Crystal, Symmetry, Case, Method, Theoretical energy band gap [eV], measured
Y2SSe2, P-6m2, "+2% biaxial strain in the (0001) plane, other dimensions held", DFT-PBEsol, 0.83, -
Ba2ZrTiO6, P4/mmm, +3% biaxial strain in the (110) plane, DFT-PBE, 1.99, "unstrained Ba2ZrTiO6 (alloy, Pm-3m): band gap = 3.3 eV (diffuse reflectance)"
KCdCO3F, P-6m2, -, GW (G₀W₀@PBE), 3.86, "optical gap = 5.46 eV (powder, UV-vis diffuse reflectance)"
SnHfSiO6, P2, -1% biaxial strain in the (001) plane, DFT-PBEsol, 3.33, -
Sc4IrPtGa2, R-3m, +1.6% biaxial strain in the (0001) plane, DFT-PBEsol, 0.00, -
InAl2F9, P4/mmm, at 1.5 GPa, DFT-HSE06, 7.13, -
Na2Be3S4, P-6m2, +2.4% biaxial strain in the (0001) plane, GW (G₀W₀@PBEsol), 4.16, -
BaPb, Cmcm, +1.6% biaxial strain in the (001) plane, rSCAN, 0.00, -